At the DFT-PBEsol level, AgCu₃Se₂ (R3̄m) shows a volume of 16.3 Å³ per atom. According to DFT-PBE, Ca₂GeO₄ (Pbam) has a volume of 12.2 Å³ per atom. In the lab, Ca2GeO4 (Pnma) shows a volume of 14.46 Å³/atom (295 K, diffraction). According to DFT-PBEsol, WTiO4 (P-421m) (+4.5% biaxial strain in the (001) plane) has a volume of 11.4 Å³ per atom. According to PET-OMAD-S (machine-learned potential), Ba₂TiZrO₆ (P4/mmm) (at 1.5 GPa) has a volume of 13.5 Å³ per atom. According to DFT-PBEsol, cubic MoC (Fm3̄m) has a volume of 10.1 Å³ per atom. At the MACE-MPA-0 (machine-learned potential) level, zinc-blende CdTe (F-43m) (+1.6% uniaxial strain along [001]) shows a volume of 36.9 Å³ per atom. Measurements on unstrained CdTe (F-43m) find a volume of 34.01 Å³/atom (diffraction). At the DFT-PBEsol level, VCr₃B₃C (Amm2) shows a volume of 8.2 Å³ per atom. At the DFT-r2SCAN level, LiAg2Cd (Fm-3m) shows a volume of 17.4 Å³ per atom.